Calculated properties

- tetragonal SrC2 (space group I4/mmm), +3% uniaxial strain along [110], other dimensions held: r2SCAN frequency of the lowest Γ-point optical mode (negative values denote imaginary frequencies) 153.0 cm-1
- Ba₂OS (space group R-3m, #166), +1% (0001) biaxial strain: rSCAN calculated lowest direct bandgap 2.405 eV
- AlCu₂InO₄ (space group P2/m, #10), at the lattice parameters of ScCu₂InO₄: LAK (remark: doubtful) direction-averaged hole mass mh (harmonic mean) 1.579 m₀
- Sb2IrCoO6 (space group P4mm): LDA N(E) within ~0.2 eV of EF 0.561 states/eV per atom, spin polarization around the Fermi energy -36.79 %, maximum spin magnetic moment on a single atom 1.310 Bohr magnetons
- SnSe2, sheet: HSE06@PBE calculated bandgap energy 1.4 eV
- WP2 (space group Cmc21), +2% uniaxial strain along [010]: r2SCAN+rVV10 calculated bandgap energy 0.0 eV; vs experimental value: unstrained WP2 (Cmc21): band gap = 0 eV (a metal, no gap)
- rocksalt scandium nitride, uniaxial [001] strain of +1%: optB88-vdW average volume per atom 11 Å^3/atom; vs experimental value: unstrained ScN (Fm-3m): volume = 11.39 Å³/atom (diffraction)
- LaYAl₂O₆ (space group R32, #155), uniaxial strain ∥ [0001]: +2.4%, transverse dimensions constant: PBEsol electron effective mass m* 1.29 m₀
- GaAsP₂Se₆ (space group R3, #146): rVV10 length of lattice vector a 6.741 angstrom, c-axis length 19.95 angstrom, crystallographic density Dx 4.317 g/cc, average nearest-neighbor distance ⟨dNN⟩ 2.389 angstrom
- moissanite-6H (silicon carbide), under biaxial strain of +1.5% in the (0001) plane, other dimensions fixed: HSE06@PBE calculated bandgap energy 2.9 eV; vs experimental value: unstrained SiC (6H, P63mc): band gap = 3.0 eV (298 K)
- copper (space group I4/mmm, #139): GFN1-xTB (tight binding) average volume per atom 14 Å^3/atom; vs experimental value: Cu (Fm-3m): volume = 11.81 Å³/atom (diffraction)
- GdIrSi₃ (space group I4mm, #107): PBEsol crystallographic density Dx 8.495 g/cc, average nearest-neighbor distance ⟨dNN⟩ 2.483 angstrom, length of lattice vector a 4.167 angstrom, c-axis length 9.765 angstrom, mean distance d_avg of the 17 nearest atoms from the Gd site 3.208 angstrom